## Cs₂PdF₆ (Fm-3m)
r2SCAN+rVV10 results
E_form: -2.39 eV per atom

## Zr₃Cu₂As₂Te₂ (P-3m1)
PET-OMat, on slabs that it relaxed and DFT didn't results
mean surface energy γ of the equilibrium morphology, with slab geometries optimised by an ML potential alone: 0.27 J m⁻²
area fraction of the dominant facet family in the Wulff shape (slabs relaxed by MLIP only): 60 %
flatness of the Wulff construction from ML-relaxed slabs without DFT relaxation: 2.76
equilibrium morphology elongation from slabs optimized solely with a machine-learned force field: 1
sphericity Ψ of the Wulff construction from MLIP-relaxed slabs without DFT relaxation: 0.75

## Ca₂Hf₅Be₁₂ (R-3m), NSP calculation
r2SCAN results
E_form: -0.12 eV per atom

## Gd₆N (P-31m)
r2SCAN results
E_form: -0.50 eV per atom

## Pr2MgNi2 (P4/mbm), (100) surface, no spin
r2SCAN results
WF: 3.24 eV

## Ba₂PdAu (Amm2)
r2SCAN results
theoretical density: 7.44 g/cm^3
decomposition energy ΔEd (compound minus competing phases): -9 meV per atom
cohesive energy per atom: 3.59 eV per atom
density of states at the Fermi energy: 0.56 per eV per atom

## Re10Ga11Si9 (P2)
r2SCAN results
E_form: -0.27 eV per atom

## sample of GaSe grown at 710 °C (anion share 1) with 10^18.65 P and 10^16 O dopant atoms per cubic centimeter
r2SCAN results
log₁₀ of the free-hole density nh in cm⁻³: 17.44
acceptor level EA: 0.193 eV
log10 of the compensating charge density in e/cm³: 13.77
supersaturation of the dopant: 0.377 eV

## HfO₂ at Δμ(O) = −2 eV with an atom missing from a fourfold-coordinated site adjacent to aluminum
HSE06 results
thermal trap depth of the first electron: 1.69 eV
relaxation energy for the first trapped electron: 1.42 eV
U (correlation energy): 0.226 eV

## cubic BN:Be (N_Be = 10^17.9 cm⁻³, T_growth = 1300 °C, anion share = 0.9)
r2SCAN results
log₁₀ of the free-hole density nh in cm⁻³: 17.30
log10 of the solubility limit in cm⁻³: 18.88
supersaturation of the dopant: -0.602 eV

## Si: silicon with 1 As and 3 Si added, in charge state +2, structure 74e868
PBEsol results
energy referenced to the starting point: -0.96 eV

## BeAl₂S₄ (Fd-3m)
r2SCAN+rVV10 results
cell volume per atom: 16.3 Å^3/atom

## LaNi₂ (P6/mmm)
r2SCAN results
theoretical density: 7.41 g/cm^3
decomposition energy ΔEd (compound minus competing phases): 14 meV per atom
cohesive energy per atom: 4.68 eV per atom
density of states at the Fermi energy: 0.44 per eV per atom

## RbBiCo₂O₆ (R-3)
r2SCAN results
cell volume per atom: 15.7 Å^3/atom

## Np₂Cu₄As₅ (I4/mmm)
r2SCAN results
absolute spin polarisation at the Fermi level: 33 %

## La2YRh2 (R-3)
r2SCAN+rVV10 results
cell volume per atom: 25.1 Å^3/atom

## Hg5Ga2Te8 (P-4m2)
PBE results
net magnetic moment μ: 0.00 Bohr magnetons per atom

## cubic Ag₂MoO₄
r2SCAN results
cell volume per atom: 14.4 Å^3/atom
measured: volume = 14.45 Å³/atom (298 K, diffraction)

## Sc₃Zr(112) slab (I4/mmm)
PBE results
WF: 3.77 eV

## AcRh₂ (Fd-3m)
r2SCAN results
calculated band gap: 0.00 eV

## K₄GeSe₄ (P-43n)
r2SCAN+rVV10 results
theoretical density: 3.15 g/cm^3
decomposition energy ΔEd (compound minus competing phases): -35 meV per atom
cohesive energy per atom: 3.25 eV per atom
measured: K4GeSe4 (cubic): density = 3.155 g/cm³ (203 K, X-ray density)

## Y₃Ni₈ (P-4m2)
r2SCAN results
theoretical density: 7.16 g/cm^3
decomposition energy ΔEd (compound minus competing phases): 101 meV per atom
cohesive energy per atom: 4.76 eV per atom
density of states at the Fermi energy: 0.99 per eV per atom

## NiGeSb (R-3m)
r2SCAN results
calculated band gap: 0.00 eV

## Ba₂IrGa (P2₁/m)
a learned potential, on a structure that the potential relaxed and DFT didn't results
MLIP-relaxed volume (no DFT relaxation): 31.18 Å^3/atom
MLIP formation energy (MLIP-relaxed structure, no DFT relaxation): -0.319 eV per atom
MLIP energy above competing phases (MLIP-relaxed structure, no DFT relaxation): 60 meV per atom